Computed values

L10 CoNi, at 5 GPa by PBEsol => density of states N(E) averaged over approximately E_F ± 0.2 eV 1.060 states/eV per atom, mean Fermi velocity ⟨v_F⟩ 3.492 10⁵ m/s, DOS spin polarization near E_F -73.25 %, largest local spin magnetic moment μ_spin 1.737 μ_B; vs observed: CoNi (alloy, Fm-3m) at ambient pressure: ordered moment 1.8 μB (for Co, neutron diffuse scattering)
GeSi2 [Cm] by PBE (remark: doubtful: it includes the strain energy of another functional's geometry) => ΔH_f 0.0 eV/atom
shandite-type Co3Sn2S2, spins ferromagnetic by r²SCAN => computed band gap E_g 0.0 eV; vs observed: Co3Sn2S2 (R-3m): band gap 0 eV (a metal, no gap)
BaSrF2Cl2 [Imma], -1% uniaxial strain along [010] by PBE+D3(BJ) => effective mass of electrons 0.56 m_e
Sn2GeSiO8 [Pmmm] by r²SCAN => harmonic average of the effective mass of holes over crystal directions 1.602 m_e
GeHf2O6 [C222], +2% biaxial strain in the (100) plane by PW91 => effective mass of electrons 0.68 m_e
Ni2NBr [P-4m2] by PET-MAD-S 1.6 (machine-learned potential) (remark: doubtful: it relaxed to a cell whose proportions differ from the given one's by over 8%) => cell volume per atom 14 Å³ per atom
In2AlAs3 [P3m1] by HSE06 => computed band gap E_g 0.7 eV